D022 Ni3Ta by HSE => volume 11.9 Å³/atom [observed: volume = 12.26 Å³/atom (diffraction)]
Mo3WO12 [P1] by HISS+SOC => volume 13.5 Å³/atom
BiCsLi4RbSb [Pmm2], at 2 gigapascals by GGA-PBEsol (remark: without LO-TO splitting) => highest zone-center phonon 414 cm-1
chalcopyrite CdP2Si, +1.5% [100] uniaxial strain by BLYP => lowest optical phonon at the zone centre (negative if imaginary) 65.64 cm⁻¹
Heusler Co2SnTi by WC => magnetic moment 0.50 μB/atom [observed: saturation moment per atom = 0.49 μB (full Heusler)]
chalcopyrite GeN2Zn by WC => volume 11.5 Å³/atom [observed: GeN2Zn (Pna21): volume = 11.40 Å³/atom (diffraction)]
F6PbSr [R-3], applied [1-100]–[11-20] shear of +6.75% by DD-r²SCANH+SOC => theoretical smallest direct gap 10.20 eV
KMgAgTe2 [I-4m2] by PET-OMAD-S+D3(BJ) (machine-learned potential) => elastic constant C44 7.21 GPa, Poisson's ratio (Hill average) 0.325, longitudinal speed of sound in a polycrystal 3.028 km/s, transverse speed of sound in a polycrystal 1.540 km/s, elastic Debye temperature 170.3 K
BaCa2OSb2Sr [I4mm], -2.4% isotropic strain within the (001) plane by r²SCAN => energy relative to the unstrained cell 11.85 meV/atom, mean in-plane stress, positive in tension -2.791 GPa
AlSi2Zr6 [P-62m] by r²SCAN => density of states within about 0.2 eV of the Fermi level 1.007 states/eV per atom
AsCTi2 [R-3m] by r²SCAN => energy relative to the P63/mmc structure 85.21 meV/atom
ordered In0.5Al0.5P [P-4m2], +1% isotropic strain within the (001) plane by r²SCAN => strain normal to the (001) plane -1.061 %
O6PbRaTe [P312] by GGA-PBEsol => formation energy -1.53 eV/atom
As2CaLaPd2 [P-3m1] by r²SCAN+rVV10 => density of states within about 0.2 eV of the Fermi level 0.258 states/eV per atom
GePtTi [P-6m2] by HISS+SOC => theoretical band gap 0.00 eV
ordered NbSe0.75S0.25 [P-6m2], at 15 gigapascals by HSE => lowest optical phonon at the zone centre (negative if imaginary) 91.23 cm⁻¹